First-principles data

α-CdP2 / DFT-r2SCAN / calculated maximum gap around the Fermi energy 1.621 eV / calculated occupied-unoccupied gap 1.621 eV; vs observed: CdP2 (P43212): band gap = 2.02 eV (single crystal, 293 K)
CsIO6Ti (P312, No. 149) / r2SCAN+D3(BJ) / calculated maximum gap around the Fermi energy 2.537 eV / calculated occupied-unoccupied gap 2.537 eV
4H-Ge, substitutional Ti atom (TiGe) (site 2 of 2), on 1 of 32 sublattice sites / HSEsol+SOC / calculated maximum gap around the Fermi energy 0.574 eV / calculated occupied-unoccupied gap 0.574 eV
CaF8HfLi2 (I-4, No. 82), neutral H at an interstitial site (H(i)), 24-atom supercell / r2SCAN+rVV10 / calculated maximum gap around the Fermi energy 3.930 eV / calculated occupied-unoccupied gap 3.930 eV